DFT results

Al3CuTi2 [No. 166] (under biaxial strain of +2.25% in the (11-20) plane) was studied in r2SCAN, where its density of states within about 0.2 eV of the Fermi energy equals 0.459 states/eV per atom, its spin polarization P close to the Fermi level equals -43.91 %, its largest local spin magnetic moment μ_spin equals 0.836 μ_B, its elastic strain energy equals 13.29 meV atom⁻¹ and its mean in-plane stress (negative in compression) equals 6.009 GPa.

Zr2CoSi2 [C2/m] (-0.8% uniaxial strain along [010]) was studied in PET-MAD-S 1.6 (machine-learned potential), where its elastic strain energy equals 0.508 meV atom⁻¹ and its σ (uniaxial, tension positive) equals -1.258 GPa.

PdAlSn [F-43m] was studied in r2SCAN, where its atomic volume equals 19 A^3/atom.

Within HSE06, HfMo2N [Cmmm] (on the lattice of HfTi2N) is found to have a calculated band gap of 0.0 eV.

Within r²SCAN+D3(BJ), TcCsRb2O4 [No. 82] is found to have a calculated minimum direct energy gap of 1.632 eV.

Within r²SCAN+D3(BJ), TiAs2O6Br2 [No. 147] (remark: doubtful) is found to have a direction-averaged hole mass mh (harmonic mean) of 2.749 m_e.

Sr3As2 [P-3m1] was studied in r2SCAN (remark: doubtful: it relaxed to a cell whose proportions differ from the given one's by over 8%), where its orientationally averaged electronic relative permittivity εr,∞ equals 6.786 and its static refractive index n(0) averaged over directions equals 2.605.

Within r2SCAN, Li2PdBa [No. 166] (keeping the BaPdAg2 lattice) is found to have a basal-plane ρλ of 22.32 10⁻¹⁶ Ω m² and a (ρλ)_c of 31.44 10⁻¹⁶ Ω m².

Within PET-OMAD-S (machine-learned potential), WC-type NbN (at 7.5 GPa) is found to have an atomic volume of 10 A^3/atom. In the lab, NbN (P-6m2) at ambient pressure shows a volume of 10.44 Å³/atom (diffraction).

Within PBEsol, SrGaAlTe2S2 [Pnc2] is found to have an εs of 14.

SnCd4Se5 [No. 139] was studied in HISS, where its atomic volume equals 24 A^3/atom.

ZnSiAs2 [No. 160] (under biaxial strain of +2% in the (11-20) plane) was studied in PET-MAD-S 1.6 (machine-learned potential), where its lowest optical phonon frequency at Γ (imaginary shown as negative) equals 66.65 cm^-1.

Within vdW-DF3-opt2, ZrSr6O8 [No. 225] (uniaxial strain ε = +1.5% along [111]) is found to have a calculated band gap of 3.7 eV.

ordered CdS0.6Te0.4 [No. 119] was studied in HSE06, where its calculated band gap equals 1.3 eV. Measurements on CdS0.6Te0.4 (alloy) find an optical gap of 1.54 eV (film, direct allowed transition, Tauc plot).

Within r2SCAN, Al2NP [R3m] is found to have a density ρ of 2.729 g/cm³, an average nearest-neighbour interatomic distance of 2.045 Å, a unit cell dimension a of 3.466 Å, a lattice parameter c of 34.72 Å and a mean radius of the first coordination shell around the aluminum site of 2.125 Å.

Within SevenNet-0 (machine-learned potential), AlCuNb4 [No. 97] is found to have a lowest optical phonon frequency at Γ (imaginary shown as negative) of 66.32 cm^-1.

pyrite-type PtSb2 [No. 205] was studied in r2SCAN, where its unit cell dimension a equals 6.503 Å, its density ρ equals 10.59 g/cm³, its average nearest-neighbour interatomic distance equals 2.697 Å, its shortest Sb–X distance (X in the first shell) equals 2.697 Å and its maximum first-shell bond length around antimony equals 2.807 Å. In the lab, it shows a = 6.44 Å and a density of 10.964 g/cm³ (300 K).

Within PBEsol, In2CaO4 [No. 63] (under biaxial strain of +1% in the (100) plane) (remark: without LO-TO splitting) is found to have a maximum zone-center phonon frequency (no LO-TO splitting) of 592 cm^-1.

Within optB88-vdW, InBiO2 [P63/mmc] is found to have a density of states within about 0.2 eV of the Fermi energy of 0.145 states/eV per atom.

Within PBEsol+DMFT, BaNi2Pb2O7 [I4/mmm] (on the lattice of BaNi2Sn2O7) is found to have a largest long-lived d-shell local moment in the paramagnetic state of 1.875 μ_B and a largest instantaneous d-electron local moment of 1.909 μ_B.

Within r²SCAN+rVV10, CrCo2Te4 [No. 111] (remark: not the ground state; doubtful; without LO-TO splitting) is found to have a maximum zone-center phonon frequency (no LO-TO splitting) of 299 cm^-1.

Within rSCAN, D022 Al3Ta is found to have a density of states within about 0.2 eV of the Fermi energy of 0.149 states/eV per atom.

Within LDA, MoSnS4 [No. 8] (under biaxial strain of +3% in the (100) plane) is found to have an atomic volume of 20 A^3/atom.

Al4Ga3ZnCa2 [No. 115] was studied in HSE06, where its calculated band gap equals 0.0 eV.

Within PBEsol, Al8CoNb2 [No. 123] is found to have a density of states within about 0.4 eV of the Fermi energy of 0.523 states/eV per atom, a Hill shear modulus of 76.46 GPa, an E_Hill of 192.1 GPa, a C11 of 215.6 GPa, a C12 of 81.78 GPa and a C13 of 89.07 GPa.

Within r2SCAN, Mg5Cd2S7 [No. 160] is found to have a bulk modulus of 60 GPa.

ordered Cd0.5Mg0.5S0.25Se0.75 [No. 38] was studied in PET-MAD-S 1.6 (machine-learned potential), where its bulk modulus equals 50 GPa.

CsZnInF6 [P312] was studied in r²SCAN+SOC (remark: doubtful), where its direction-averaged hole mass mh (harmonic mean) equals 6.089 m_e.

D03 Mn3Si (uniaxial strain ε = -1.2% along [001]) was studied in HSE06 (remark: doubtful), where its atomic volume equals 11 A^3/atom. Experimentally, unstrained Mn3Si (Fm-3m) has a volume of 11.71 Å³/atom (diffraction).

Within M06, Ga2SSe2 [No. 44] (+2% equibiaxial strain in (001), other strain components zero) is found to have a calculated minimum direct energy gap of 2.938 eV.

Within PBEsol, CaNiGe [P4/nmm] is found to have a phonon-limited basal-plane resistivity at 300 K of 24.91 μΩ-cm, a ρph(300 K) along c of 55.26 μΩ-cm, a total EPC strength λ of 0.456 and an electron mean free path at 300 K of 4.668 nm.

Within PET-OMat-S (machine-learned potential), monoclinic RbCN is found to have a Hill shear modulus of 4.71 GPa, an E_Hill of 12.86 GPa, an ω_max(Γ) of the simulation cell of 2117 cm^-1, an isotropic Poisson ratio (VRH) of 0.365, a polycrystalline longitudinal sound velocity of 3.130 km s⁻¹ and a polycrystalline transverse sound velocity of 1.444 km s⁻¹.